KIF$_{2}$ (P6$_{3}$/mmc, no. 194), -3% biaxial strain in the (10-10) plane by LDA+SOC → average volume per atom 22.7 Å^3/atom
BaSrBi$_{2}$O$_{2}$Se$_{3}$ (Cm, no. 8) by HSE12s → average volume per atom 25.8 Å^3/atom
TiNbV4 (F-43m) by MACE-MPA-0 (machine-learned potential) → longitudinal acoustic velocity (polycrystalline average) 6.034 km s⁻¹, polycrystalline transverse sound velocity 3.073 km s⁻¹, θ$_{D}$ from the mean sound velocity 416.2 K
NaHg$_{2}$AlS$_{4}$ (I$\bar{4}$2m, no. 121) by PET-OMat-S+D3(BJ) (machine-learned potential) → ΔH$_{f}$ -0.74 eV/atom
In$_{2}$SnBi$_{2}$ (C2/m, no. 12) by DFT (PBEsol) → ΔH$_{f}$ 0.03 eV/atom
SrInFeF$_{6}$ (P3m1, no. 156) by SevenNet-0 (machine-learned potential) (remark: without LO-TO splitting) → highest Γ-point phonon frequency 436 cm-1
GeSnO$_{4}$ (Cc, no. 9) by HLE16 → average high-frequency dielectric constant 2.463, orientationally averaged refractive index in the long-wavelength limit 1.569
KZn2BO3Br2 (R32) by DFT (PBEsol) → elastic stiffness constant C$_{33}$ 28.58 GPa, elastic stiffness constant C$_{44}$ 6.62 GPa, Poisson's ratio ν$_{H}$ in the Hill approximation 0.320, longitudinal acoustic velocity (polycrystalline average) 3.969 km s⁻¹, polycrystalline transverse sound velocity 2.041 km s⁻¹, θ$_{D}$ from the mean sound velocity 242.5 K
NaMoTl2F6 (Fm-3m), +1% biaxial strain in the (111) plane by hybrid DFT (HSE06) → average volume per atom 16.7 Å^3/atom; vs measured: unstrained NaMoTl2F6 (Fm-3m): volume = 16.17 Å³/atom (diffraction)
La$_{4}$Sn$_{3}$Ge (Cm, no. 8) by DFT (r2SCAN) → ΔH$_{f}$ -0.91 eV/atom
Ti$_{8}$Mo$_{2}$NiPt (I4/mmm, no. 139) by PET-OMat-S (machine-learned potential) → ΔH$_{f}$ -0.27 eV/atom
RuSn (P6$_{3}$/mmc, no. 194) by HISS → average volume per atom 19.3 Å^3/atom
In3Al3P2Sb4 (P3m1) by PET-OMAD-S (machine-learned potential) (remark: without LO-TO splitting) → highest Γ-point phonon frequency 404 cm-1
Pd3In (Pmm2) by PET-OMAD-S (machine-learned potential) → VRH shear modulus G 37.50 GPa, modulus of elasticity (Hill average) 104.3 GPa, Poisson's ratio ν$_{H}$ in the Hill approximation 0.392, longitudinal acoustic velocity (polycrystalline average) 4.285 km s⁻¹, polycrystalline transverse sound velocity 1.809 km s⁻¹, θ$_{D}$ from the mean sound velocity 243.1 K
MgCd$_{4}$O$_{5}$ (I4/m, no. 87) by hybrid DFT (HSE06) → ΔH$_{f}$ -1.35 eV/atom
PbHgS$_{2}$ (P3m1, no. 156) by HISS → electron band mass 0.23 m₀
RhCuAl2 (Fm-3m) by PET-OMat-S (machine-learned potential) → frequency of the lowest Γ-point optical mode (negative values denote imaginary frequencies) 129.1 cm-1
Ti$_{3}$MoAl$_{2}$ (P4/mmm, no. 123), on the lattice of Ti3MoGa2 by r2SCAN+rVV10 → theoretical band gap 0.00 eV
LaGeN$_{2}$F (Cmcm, no. 63), -0.8% uniaxial strain along [100] by hybrid DFT (HSE06) → lattice constant a 3.680 Å, b lattice parameter 11.01 Å, c-axis lattice parameter 7.760 Å, theoretical density 5.462 g/cm^3, mean distance to the closest neighbouring atom 2.035 Å, minimum distance from F to its nearest neighbors 2.571 Å
CsRbLi$_{2}$I$_{4}$ (Imm2, no. 44), +1% biaxial strain in the (100) plane by DFT (r2SCAN) (remark: without LO-TO splitting) → highest Γ-point phonon frequency 318 cm-1
Tl$_{7}$InS$_{4}$ (P3m1, no. 156) by MS2 (remark: doubtful: it includes the strain energy of another functional's geometry) → ΔH$_{f}$ -0.26 eV/atom
Mg$_{4}$InSn (P4/mmm, no. 123) by DFT (r2SCAN) → average volume per atom 25.8 Å^3/atom
boron arsenide (BAs) (R$\bar{3}$m, no. 166) by DFT (PBEsol) → average volume per atom 13.8 Å^3/atom; vs measured: BAs (F-43m): volume = 13.63 Å³/atom (diffraction)
CaAuAgGe$_{2}$ (I$\bar{4}$m2, no. 119) by DFT (PBEsol) (remark: without LO-TO splitting) → highest Γ-point phonon frequency 254 cm-1
Pd2AgCu3 (P4/mmm) by PET-OMAD-S (machine-learned potential) → frequency of the lowest Γ-point optical mode (negative values denote imaginary frequencies) 104.1 cm-1
Nb$_{2}$W$_{2}$C$_{3}$ (Imm2, no. 44) by PET-OMat-S (machine-learned potential) (remark: without LO-TO splitting) → highest Γ-point phonon frequency 710 cm-1
Zr$_{2}$N$_{2}$O (C2/m, no. 12) by DFT (r2SCAN) → ΔH$_{f}$ -2.32 eV/atom
KMg$_{3}$ZnPAs$_{2}$ (Pmm2, no. 25) by PET-OMat-S+D3(BJ) (machine-learned potential) → VRH shear modulus G 18.33 GPa, modulus of elasticity (Hill average) 46.74 GPa, Poisson's ratio ν$_{H}$ in the Hill approximation 0.275, longitudinal acoustic velocity (polycrystalline average) 4.242 km s⁻¹, polycrystalline transverse sound velocity 2.363 km s⁻¹, θ$_{D}$ from the mean sound velocity 276.9 K
Sn$_{4}$F$_{4}$I$_{3}$Br (Cm, no. 8) by r2SCAN+rVV10 → average volume per atom 25.8 Å^3/atom
KMg$_{4}$Sb$_{3}$ (R$\bar{3}$m, no. 166), +3% biaxial strain in the (0001) plane by GW (G0W0@r2SCAN) → theoretical band gap 1.47 eV
3R-NbS2 (R3m) by LDA (VWN) → density of states within about 0.2 eV of the Fermi energy 0.941 states/eV per atom, average v$_{F}$ 2.285 10⁵ m/s
YSbO2F2 (P-4m2) by DFT (PBEsol) → hole eff. mass (directional harmonic avg.) 1.138 m₀, median of the energy distribution of optical transitions 6.358 eV